Calculated properties

RbCoSiO₄ in Pnma, No. 62 by PBE+U → theoretical E_CBM − E_VBM over the mesh k-points only (may exceed the true Eg, taken as 0 if below 0.1 eV) 1.32 eV
YScAl₂N₄ in Pmm2, No. 25, -0.75% biaxial strain parallel to (100) by LAK → electron effective mass 0.40 m_e
Ag₂GeTe₃ in Cc, No. 9 by LDA (remark: doubtful: it includes the strain energy of another functional's geometry) → formation enthalpy 0.03 eV atom⁻¹
Ga4Ge3 in C2/m by LAK (remark: doubtful: it includes the strain energy of another functional's geometry) → formation enthalpy 0.31 eV atom⁻¹
YLuGa2O6 in I-42m by MACE-MPA-0+D3(BJ) (machine-learned potential) → mean atomic volume 10.9 Å³ per atom
rhombohedral chromic bromide, -1% biaxial strain parallel to (0001) by rev-vdW-DF2 → a 6.258 Å, lattice parameter c 18.31 Å, density 4.680 g/cm3, ⟨dNN⟩ 2.496 Å, shortest Cr nearest-neighbour distance 2.496 Å, longest Cr–X distance (X = first-shell neighbor) 2.498 Å; vs lab value: unstrained CrBr3 (R-3): density 4.63 g/cm³; unstrained CrBr3 (hexagonal cell, R-3): a = 6.26, c = 18.2 Å
SnGe₃Se₄, ultrathin sheet, biaxially strained in plane by -1.6% by PBE+SOC (remark: doubtful) → ionization energy 4.18 eV
BaCuF4 in Cmc21, -1% uniaxial strain along [100] by GGA-PBEsol → DOS within ~0.4 eV of EF 0.331 states/eV per atom, E_strained − E_unstrained 0.104 meV per atom
4H-zinc monosulfide, -1.5% biaxial strain parallel to (0001) by GGA-PBE → E_strained − E_unstrained 4.813 meV per atom, direction-averaged in-plane stress σip (positive for tension) -2.304 GPa
InGa₅P₆ in Cm, No. 8 by GGA-PBEsol → theoretical minimum vertical band gap 1.127 eV
PbSiP₂ in P3m1, No. 156, -1.6% biaxial strain parallel to (0001) by PBE+D3(BJ) → (0001) out-of-plane strain 0.483 %
InSbTe₃ in R3m, No. 160 by LDA (remark: doubtful) → DOS within ~0.2 eV of EF 0.196 states/eV per atom
B₅N₂P₃ in Imm2, No. 44, +2% biaxial strain parallel to (010) by GGA-PBEsol → mean atomic volume 9.4 Å³ per atom
CsScSeTe in Fmmm, No. 69 by GGA-PBE → formation enthalpy -1.31 eV atom⁻¹
Cd₂SSe in P3m1, No. 156, using the Hg₂SSe cell parameters by PET-OMat-S (machine-learned potential) (remark: without LO-TO splitting) → highest-frequency Γ mode without LO–TO splitting 234 cm⁻¹
Ba₂HfPbO₆ in P4/mmm, No. 123, +2% biaxial strain parallel to (001) by PET-MAD-S 1.6+D3(BJ) (machine-learned potential) → E_strained − E_unstrained 11.44 meV per atom, direction-averaged in-plane stress σip (positive for tension) 5.785 GPa
Ru₂Co in C2/c, No. 15 by optB88-vdW → mean atomic volume 12.8 Å³ per atom
cubic dimagnesium germanide by HSE → theoretical minimum vertical band gap 1.771 eV; vs lab value: smallest direct gap 1.64 eV (antifluorite, E0 transition at k = 0, tentative assignment, electroreflectance)
manganese metatitanate in R3c, No. 161, at 8 GPa by MACE-MPA-0 (machine-learned potential) → mean atomic volume 10.8 Å³ per atom; vs lab value: MnTiO3 (R-3) at ambient pressure: volume 10.89 Å³/atom (diffraction)
K₃RbCr₂O₈ in P3̄m1, No. 164 by r²SCAN (remark: doubtful) → theoretical minimum vertical band gap 3.281 eV
moly disulfide, ultrathin sheet, uniaxial strain εxx = -1.5%, x ∥ shortest lattice vector by GGA-PBE → ionization energy 5.94 eV
germanium carbide in P6̄m2, No. 187 by AM05 (remark: doubtful: it includes the strain energy of another functional's geometry) → relative total energy (Pm phase taken as zero) 812.7 meV per atom
altaite (lead monotelluride), -0.5% biaxial strain parallel to (001) by WC → theoretical minimum vertical band gap 0.617 eV; vs lab value: unstrained PbTe (rocksalt, Fm-3m): smallest direct gap 0.32 eV (300 K)
CoMo3 in R-3m by EAM (force field) (remark: not the ground state) → mean atomic volume 14.9 Å³ per atom